Computed values

Q: What does r²SCAN give for Bi substituting for Pt (site 1 of 2) in D024 TiPt3 (space group P63/mmc) (1 in 24)?
A: The length of lattice vector a is 5.568 Å, the unit-cell parameter c is 9.178 Å, the average nearest-neighbor distance at the 12-coordinate dopant site is 2.870 Å and the relative change in mean atomic volume is 2.308 %.

Task: estimate the HSE06 result for a substitutional indium impurity at the boron site (site 2 of 2) in Al₂B₃N₅ (space group I4̄m2) (with 6.67% indium).
Answer: length of lattice vector a 2.774 Å, unit-cell parameter c 20.27 Å, average nearest-neighbor distance at the 4-coordinate dopant site 2.038 Å and relative change in mean atomic volume 4.116 %

Task: estimate the r²SCAN result for a substitutional arsenic impurity at the silicon site in wurtz-stannite Cu₂HgSiS₄ (1/4 substitution).
Answer: length of lattice vector a 7.636 Å, lattice constant b 6.526 Å, unit-cell parameter c 6.291 Å, average nearest-neighbor distance at the 4-coordinate dopant site 2.380 Å and relative change in mean atomic volume 1.976 %

Q: What does r²SCAN give for a substitutional bismuth impurity at the tellurium site (next to 2 Cd and 2 Hg) in Cd₅Hg₃Se₆Te₂ (space group P1) (1/4 substitution)?
A: The length of lattice vector a is 4.381 Å, the lattice constant b is 10.00 Å, the unit-cell parameter c is 11.70 Å, the average nearest-neighbor distance at the 4-coordinate dopant site is 2.828 Å and the relative change in mean atomic volume is 0.359 %.

Q: What does HSE06 give for a substitutional tellurium impurity at the iodine site (site 1 of 2) in Na₂SrSnI₆ (space group R3) (1/18 substitution)?
A: The length of lattice vector a is 8.125 Å, the unit-cell parameter c is 21.97 Å, the average nearest-neighbor distance at the 4-coordinate dopant site is 3.144 Å and the relative change in mean atomic volume is -0.728 %.

Q: What does HSE06 give for CaBiO2I (space group Cmcm)?
A: The length of lattice vector a is 5.740 Å, the lattice constant b is 13.43 Å, the unit-cell parameter c is 5.646 Å, the D_calc is 6.227 g cm⁻³, the average nearest-neighbor distance is 2.509 Å and the shortest nearest-neighbor distance is 2.215 Å.

Q: What does r²SCAN give for monoclinic AlNbO4 (space group C2/m)?
A: The length of lattice vector a is 12.13 Å, the lattice constant b is 3.764 Å, the unit-cell parameter c is 6.482 Å, the D_calc is 4.334 g cm⁻³, the average nearest-neighbor distance is 1.858 Å and the ∠(a, c) of the conventional cell is 107.8 °.
Experiment gives it a = 12.156, b = 3.735, c = 6.489 Å (X-ray powder diffraction, on the paper's own axes).

Task: estimate the r²SCAN result for a substitutional germanium impurity at the aluminum site in ScIn₂AlN₄ (space group P2/m) (1/4 substitution).
Answer: length of lattice vector a 5.509 Å, lattice constant b 3.190 Å, unit-cell parameter c 5.526 Å, average nearest-neighbor distance at the 6-coordinate dopant site 2.206 Å and relative change in mean atomic volume 1.504 %

Q: What does HSE06+D3 give for Si₂Te₂I (space group P1̄)?
A: The length of lattice vector a is 6.843 Å, the lattice constant b is 7.559 Å, the unit-cell parameter c is 8.122 Å, the D_calc is 3.986 g cm⁻³, the average nearest-neighbor distance is 2.433 Å and the mean interlayer d-spacing is 7.784 Å.

Task: estimate the r²SCAN result for LaSbP₂ (space group Cm).
Answer: length of lattice vector a 11.37 Å, lattice constant b 3.999 Å and unit-cell parameter c 4.359 Å

Task: estimate the r²SCAN result for Ni₃B (space group I4̄).
Answer: length of lattice vector a 8.354 Å, unit-cell parameter c 4.149 Å, D_calc 8.575 g cm⁻³, average nearest-neighbor distance 2.068 Å and shortest nearest-neighbor distance 2.042 Å
Measurements on Ni3B (Pnma) find a density of 8.17 g/cm³ (298 K).

Q: What does r²SCAN give for Mo substituting for Nb (site 1 of 5) in Nb14VPt (space group P4/mmm) (1 in 28)?
A: The length of lattice vector a is 6.527 Å, the unit-cell parameter c is 6.522 Å, the average nearest-neighbor distance at the 8-coordinate dopant site is 2.775 Å and the relative change in mean atomic volume is -0.446 %.

Q: What does r²SCAN give for a substitutional nitrogen impurity at the sulfur site in Na₂CdSTe (space group P3m1) (with 25% nitrogen)?
A: The length of lattice vector a is 4.536 Å, the unit-cell parameter c is 7.183 Å, the average nearest-neighbor distance at the 7-coordinate dopant site is 2.737 Å and the relative change in mean atomic volume is -2.499 %.

Task: estimate the PBEsol result for In₅AlAs₃Sb₃ (space group Amm2).
Answer: length of lattice vector a 17.32 Å, lattice constant b 5.727 Å and unit-cell parameter c 5.909 Å

Task: estimate the r²SCAN result for Ga substituting for Ge (site 5 of 5) in Ge5Si (space group P-1) (1 in 20).
Answer: length of lattice vector a 3.966 Å, lattice constant b 6.899 Å, unit-cell parameter c 10.56 Å, average nearest-neighbor distance at the 4-coordinate dopant site 2.426 Å and relative change in mean atomic volume 0.067 %

Task: estimate the r²SCAN result for Si substituting for P in H2MnPCO6 (space group C2/m) (1 in 4).
Answer: length of lattice vector a 6.018 Å, lattice constant b 14.76 Å, unit-cell parameter c 5.522 Å, average nearest-neighbor distance at the 4-coordinate dopant site 1.629 Å and relative change in mean atomic volume -1.082 %

Task: estimate the r²SCAN result for Se substituting for Te in Zr5Te4 (space group I4/m) (1 in 12).
Answer: length of lattice vector a 10.83 Å, unit-cell parameter c 3.860 Å, average nearest-neighbor distance at the 6-coordinate dopant site 2.825 Å and relative change in mean atomic volume -1.059 %

Q: What does HSE06 give for Cd₂HgSe₂Te (space group Imm2)?
A: The length of lattice vector a is 4.456 Å, the lattice constant b is 4.463 Å, the unit-cell parameter c is 18.77 Å, the D_calc is 6.324 g cm⁻³, the average nearest-neighbor distance is 2.701 Å and the shortest nearest-neighbor distance is 2.672 Å.

Task: estimate the r2SCAN+D3(BJ) result for a substitutional selenium impurity at the tellurium site (6-fold site) in hexagonal Sb₂Te (space group P3̄m1) (1/12 substitution).
Answer: length of lattice vector a 4.292 Å, unit-cell parameter c 17.79 Å, average nearest-neighbor distance at the 6-coordinate dopant site 3.074 Å and relative change in mean atomic volume -0.562 %

Task: estimate the r²SCAN result for La₃Ni₂Ge₂ (space group Immm).
Answer: length of lattice vector a 4.318 Å, lattice constant b 4.356 Å, unit-cell parameter c 17.64 Å, D_calc 6.798 g cm⁻³, average nearest-neighbor distance 2.679 Å and shortest nearest-neighbor distance 2.393 Å

Task: estimate the r²SCAN result for Mn substituting for Cu in Ba2ThCu2S5 (space group C2/m) (1 in 6).
Answer: length of lattice vector a 13.77 Å, lattice constant b 4.106 Å, unit-cell parameter c 9.466 Å, average nearest-neighbor distance at the 4-coordinate dopant site 2.402 Å and relative change in mean atomic volume 0.279 %

Q: What does r²SCAN give for In5Te2Se2S (space group R3m)?
A: The length of lattice vector a is 4.191 Å and the unit-cell parameter c is 53.04 Å.

Task: estimate the r2SCAN+D3(BJ) result for a substitutional bromine impurity at the selenium site (site 3 of 4) in ordered In₀.₇₅Ga₀.₂₅Se (space group R3m) (1/16 substitution).
Answer: length of lattice vector a 3.985 Å, unit-cell parameter c 49.97 Å, average nearest-neighbor distance at the 3-coordinate dopant site 2.749 Å and relative change in mean atomic volume 1.280 %

Q: What does HSE06 give for Ca2NiWO6 (space group P21/c)?
A: The length of lattice vector a is 5.387 Å, the lattice constant b is 5.546 Å and the unit-cell parameter c is 9.354 Å.
In experiments on Ca2NiWO6 (P21/c), a = 5.405 Å (powder diffraction, on the paper's own axes).

Task: estimate the r²SCAN result for a substitutional aluminum impurity at the zinc site in SrLa₃Zn₂ (space group P4/mmm) (1/8 substitution).
Answer: length of lattice vector a 3.868 Å, unit-cell parameter c 13.32 Å, average nearest-neighbor distance at the 13-coordinate dopant site 3.440 Å and relative change in mean atomic volume 0.313 %

Task: estimate the PBEsol result for a substitutional titanium impurity at the chromium site (site 2 of 2) in Cu₂Cr₃TaS₈ (space group P2/m) (1/6 substitution) (remark: not the ground state).
Answer: length of lattice vector a 5.742 Å, lattice constant b 6.734 Å, unit-cell parameter c 5.810 Å, average nearest-neighbor distance at the 6-coordinate dopant site 2.438 Å and relative change in mean atomic volume -0.293 %

Task: estimate the r²SCAN result for Sr substituting for Ca in CaZrF6 (space group Cmme) (1 in 4).
Answer: length of lattice vector a 7.515 Å, lattice constant b 10.67 Å, unit-cell parameter c 5.209 Å, average nearest-neighbor distance at the 6-coordinate dopant site 2.422 Å and relative change in mean atomic volume 1.985 %

Task: estimate the PBEsol result for a substitutional lead impurity at the indium site in In₂V₂O₇ (space group C2/m) (with 25% lead).
Answer: length of lattice vector a 6.448 Å, lattice constant b 9.287 Å, unit-cell parameter c 5.163 Å, average nearest-neighbor distance at the 6-coordinate dopant site 2.402 Å and relative change in mean atomic volume 4.008 %

Q: What does r²SCAN give for Se substituting for P (site 3 of 6) in Ga3AlP3As (space group Pmm2) (1 in 12)?
A: The length of lattice vector a is 3.911 Å, the lattice constant b is 3.906 Å, the unit-cell parameter c is 22.08 Å, the average nearest-neighbor distance at the 4-coordinate dopant site is 2.545 Å and the relative change in mean atomic volume is 0.872 %.

Q: What does r²SCAN give for a substitutional iridium impurity at the cobalt site in TaCoAl₅ (space group P4/mmm) (1/4 substitution)?
A: The length of lattice vector a is 4.072 Å, the unit-cell parameter c is 6.509 Å, the average nearest-neighbor distance at the 8-coordinate dopant site is 2.481 Å and the relative change in mean atomic volume is 1.818 %.

Q: What does r²SCAN give for a substitutional mercury impurity at the sodium site (site 1 of 2) in Na₂LiIrCl₆ (space group R3) (1/8 substitution)?
A: The length of lattice vector a is 6.463 Å, the unit-cell parameter c is 20.22 Å, the average nearest-neighbor distance at the 6-coordinate dopant site is 2.959 Å and the relative change in mean atomic volume is 2.861 %.

Task: estimate the HSE06 result for a substitutional silicon impurity at the magnesium site in zincblende MgSe (with 6.25% silicon).
Answer: length of lattice vector a 5.971 Å, average nearest-neighbor distance at the 4-coordinate dopant site 2.667 Å and relative change in mean atomic volume 0.900 %